YNiMn2O6 in Pc was studied in DFT (r2SCAN), where its maximum atomic magnetic moment μ_max equals 3.00 μ_B, its μ_0M_s equals 0.57 T, its magnitude of the spin polarisation P at the Fermi energy equals 100 % and its energy of the lowest non-ferromagnetic order relative to the ferromagnetic state equals -32 meV per magnetic atom.
La3Mn2NbO9 in P321 was studied in r2SCAN+U, where its maximum atomic magnetic moment μ_max equals 4.13 μ_B, its μ_0M_s equals 0.00 T and its energy of the lowest non-ferromagnetic order relative to the ferromagnetic state equals -26 meV per magnetic atom.
Within DFT (r2SCAN), hexagonal AlCuV in P6_3/mmc is found to have a maximum atomic magnetic moment μ_max of 2.04 μ_B, a μ_0M_s of 0.00 T, a magnitude of the spin polarisation P at the Fermi energy of 0.0 % and an energy of the lowest non-ferromagnetic order relative to the ferromagnetic state of -157 meV per magnetic atom.
Within r2SCAN+rVV10, cubic WGdBaKO6 in F-43m is found to have a maximum atomic magnetic moment μ_max of 6.83 μ_B, a μ_0M_s of 0.56 T and an energy of the lowest non-ferromagnetic order relative to the ferromagnetic state of 0.0 meV per magnetic atom.
Within r2SCAN+rVV10, KCr2O4 in Pmmn (remark: the magnetic order is undecided) is found to have a maximum atomic magnetic moment μ_max of 2.10 μ_B, a μ_0M_s of 0.64 T and a magnitude of the spin polarisation P at the Fermi energy of 100 %.
Within DFT (r2SCAN), orthorhombic FeLi2CsF6 in Immm is found to have a maximum atomic magnetic moment μ_max of 4.05 μ_B, a μ_0M_s of 0.00 T and an energy of the lowest non-ferromagnetic order relative to the ferromagnetic state of -2 meV per magnetic atom.
Within r2SCAN+rVV10, monoclinic GaFeLa2N4 in C2 is found to have a maximum atomic magnetic moment μ_max of 3.22 μ_B, a μ_0M_s of 0.00 T and an energy of the lowest non-ferromagnetic order relative to the ferromagnetic state of -386 meV per magnetic atom.
cubic TlHg2Gd in Fm-3m was studied in DFT (r2SCAN), where its maximum atomic magnetic moment μ_max equals 7.12 μ_B, its μ_0M_s equals 0.00 T, its magnitude of the spin polarisation P at the Fermi energy equals 0.0 % and its energy of the lowest non-ferromagnetic order relative to the ferromagnetic state equals -8.9 meV per magnetic atom.
perovskite VNaF3 was studied in DFT (r2SCAN), where its maximum atomic magnetic moment μ_max equals 2.25 μ_B, its μ_0M_s equals 0.00 T and its energy of the lowest non-ferromagnetic order relative to the ferromagnetic state equals -6 meV per magnetic atom.
Within r2SCAN+U, Sr2FeSnO6 in P21/c is found to have a maximum atomic magnetic moment μ_max of 3.55 μ_B, a μ_0M_s of 0.38 T, a magnitude of the spin polarisation P at the Fermi energy of 100 % and an energy of the lowest non-ferromagnetic order relative to the ferromagnetic state of 28 meV per magnetic atom.
Co3Al3Cr2O12 in R3 was studied in r2SCAN+U, where its maximum atomic magnetic moment μ_max equals 2.41 μ_B, its μ_0M_s equals 0.00 T and its energy of the lowest non-ferromagnetic order relative to the ferromagnetic state equals -81 meV per magnetic atom.
In the lab, TiYO3 (Pnma) shows an ordered moment of 0.753 μB (for Ti, 2 K, neutron powder diffraction). In the lab, TiYO3 (orthorhombic GdFeO3-type perovskite, Pnma) shows a saturation moment per atom of 0.16 μB (single crystal, magnetometry). rhombohedral TiYO3 in R3c was studied in DFT (r2SCAN), where its maximum atomic magnetic moment μ_max equals 0.65 μ_B, its μ_0M_s equals 0.20 T, its magnitude of the spin polarisation P at the Fermi energy equals 100 % and its energy of the lowest non-ferromagnetic order relative to the ferromagnetic state equals 6 meV per magnetic atom.